First-principles data

According to DFT-r2SCAN, Sr2PtZn (P4/mmm) has a c-axis resistivity scaling figure of merit (ρ_0λ) of 14.07 10⁻¹⁶ Ω m² and an energy per atom referenced to the R3m structure of 164.8 meV atom⁻¹.

According to DFT-r2SCAN, Ti2W2GeSi (P4mm) has an electronic density of states near the Fermi level (within about 0.2 eV) of 0.640 states/eV per atom, a Drude plasma energy ħω_p averaged over directions of 4.200 eV, an ω_p (basal plane) of 4.720 eV, a c-axis Drude plasma frequency of 2.896 eV, a bulk resistivity × MFP, directional mean of 12.23 10⁻¹⁶ Ω m² and an in-plane ρ_0 × λ (⊥ c) of 10.25 10⁻¹⁶ Ω m².

At the PBEsol+DMFT level, Pd2AgSn (P4/mmm) (at the lattice parameters of Au2AgSn) shows a largest persistent d-electron local moment in the paramagnet of 0.017 μB, a max. instantaneous d moment of 0.636 μB and a quasiparticle mass renormalisation of 1.017.

At the DFT-HSE06 level, BeMn3Te4 (Cm) shows a directionally averaged hole effective mass (harmonic mean) of 0.661 m0 and a largest local spin magnetic moment μ_spin of 4.583 μB.

At the DFT-r2SCAN level, ordered Mg0.75Hg0.25Se (Cmmm) shows a formation energy per atom of -1.1 eV per atom.

At the AM05 level, ZrHf2Ru3 (P4/mmm) shows a cell volume per atom of 17 Å³/atom.

According to r2SCAN+SOC, HfRu2In (Immm) has a cell volume per atom of 17 Å³/atom.

According to DFT-r2SCAN, Ca5NbO6 (C2/m) (uniaxial strain ∥ [100]: +1.2%) (remark: without LO-TO splitting) has a highest phonon wavenumber at q = 0 (without LO–TO splitting) of 434 cm⁻¹.

At the optB88-vdW level, MgCN2 (P63/mmc) shows a cell volume per atom of 11 Å³/atom.

At the WC level, Zn3Al (Imm2) shows an electronic density of states near the Fermi level (within about 0.2 eV) of 0.334 states/eV per atom and an avg. Fermi velocity v_F of 11.00 10⁵ m/s.

According to DFT-HSE06, NbTi5C6 (P-3m1) (-1.5% uniaxial strain along [0001]) has an electronic density of states near the Fermi level (within about 0.4 eV) of 0.158 states/eV per atom, an elastic strain energy of 3.776 meV atom⁻¹ and a uniaxial stress σ (positive in tension) of -7.803 GPa.

At the DFT-r2SCAN level, Zr2RuRh (Fm-3m) shows an electronic density of states near the Fermi level (within about 0.2 eV) of 0.760 states/eV per atom, an avg. Fermi velocity v_F of 4.210 10⁵ m/s, a Voigt–Reuss–Hill shear modulus of 43.82 GPa, an E_Hill of 121.8 GPa, an elastic stiffness c11 of 224.2 GPa and an elastic stiffness c12 of 163.9 GPa.

According to DFT-PBEsol, TaMoW2 (P2/m) has an electronic density of states near the Fermi level (within about 0.2 eV) of 0.377 states/eV per atom, an avg. Fermi velocity v_F of 7.635 10⁵ m/s, a Voigt–Reuss–Hill shear modulus of 127.3 GPa, an E_Hill of 332.4 GPa, a Drude plasma energy ħω_p averaged over directions of 6.881 eV and a bulk resistivity × MFP, directional mean of 9.345 10⁻¹⁶ Ω m².

At the DFT-HSE06 level, AlNbO4 (Cmmm) shows a theoretical direct band gap of 3.053 eV.

Experimentally, SnTa2O6 (Cc) has a volume of 12.85 Å³/atom (diffraction). According to DFT-HSE06, thoreaulite (SnTa2O6) has a cell volume per atom of 13 Å³/atom.

At the DFT-HSE06 level, ZrV3CN3 (Amm2) shows a theoretical E_gap of 0.0 eV.

According to DFT-r2SCAN, ordered WS1.5Se0.5 (Imm2) has an electronic density of states near the Fermi level (within about 0.4 eV) of 0.398 states/eV per atom.

At the WC level, Hf2PdAu (Fm-3m) shows an electronic density of states near the Fermi level (within about 0.2 eV) of 1.008 states/eV per atom and an avg. Fermi velocity v_F of 4.372 10⁵ m/s.

At the DFT-PBEsol level, ordered CdAl0.5In1.5O4 (R-3m) shows a cell volume per atom of 13 Å³/atom.

According to DFT-PBEsol, NiCu (Amm2) has a cell volume per atom of 11 Å³/atom.

Experimentally, PtMn (P4/mmm) has an ordered moment of 4.3 μB (for Mn, atomically ordered). At the r2SCAN-L level, PtMn (Pm-3m) (remark: not the ground state) shows an electronic density of states near the Fermi level (within about 0.2 eV) of 0.499 states/eV per atom, an avg. Fermi velocity v_F of 6.746 10⁵ m/s, a spin polarisation in the vicinity of the Fermi level of -34.36 % and a largest local spin magnetic moment μ_spin of 4.039 μB.

At the DFT-r2SCAN level, zinc-blende CdSe (F-43m) (+3% uniaxial strain along [111], other dimensions held) shows a mean nearest-neighbor separation of 2.681 Å, a shortest Cd–neighbor distance in the first coordination shell of 2.681 Å and a maximum first-shell bond length around cadmium of 2.697 Å.

At the PET-OMat-S (machine-learned potential) level, ScNiCu (Cmcm) shows a Voigt–Reuss–Hill shear modulus of 44.18 GPa, an E_Hill of 117.2 GPa, a Poisson's ratio (Voigt–Reuss–Hill average) of 0.327, a polycrystalline longitudinal elastic wave velocity v_l of 5.228 km s⁻¹, a polycrystalline transverse sound velocity of 2.654 km s⁻¹ and a Debye characteristic temperature from elastic data of 361.1 K.

At the DFT-HSE06 level, Pb2MgN6C6O6 (R-3) (at the lattice parameters of Ba2MgN6C6O6) (remark: without LO-TO splitting) shows a highest phonon wavenumber at q = 0 (without LO–TO splitting) of 1570 cm⁻¹.

At the DFT-PBEsol level, HfNbO4 (I-4m2) shows a formation energy per atom of -3.0 eV per atom.

At the DFT-PBEsol level, ordered Ba0.5Sr0.5LaZn2Si2 (C2/m) shows a theoretical E_gap of 0.0 eV.

Experimentally, NaBeAs (P63/mmc) has a volume of 18.85 Å³/atom (diffraction). At the DFT-r2SCAN level, NaBeAs (P-6m2) shows a cell volume per atom of 19 Å³/atom.

At the optB88-vdW level, LiPS (P21/m) (remark: without LO-TO splitting) shows a highest phonon wavenumber at q = 0 (without LO–TO splitting) of 497 cm⁻¹.

In the lab, MoO3 (Pnma) shows a band gap of 2.9 eV (crystalline). At the HISS level, MoO3 (Cc) shows a theoretical E_gap of 4.3 eV.

According to DFT-r2SCAN, Sc3RuAg2 (P4/mmm) (+2% uniaxial strain along [001]) has a cell parameter a of 3.267 Å, a cell parameter along the c axis of 10.57 Å, a D_calc of 6.647 g/cc, a mean nearest-neighbor separation of 2.867 Å, a shortest Ag–neighbor distance in the first coordination shell of 2.964 Å and a maximum first-shell bond length around silver of 3.714 Å.

At the DFT-HSE06 level, ordered CdSe0.5Te0.5 (Pmc21) shows a theoretical E_gap of 1.5 eV.

At the DFT (LDA) level, Ba2HfFeO6 (Fm-3m) (remark: doubtful: it includes the strain energy of another functional's geometry) shows a formation energy per atom of -3.0 eV per atom.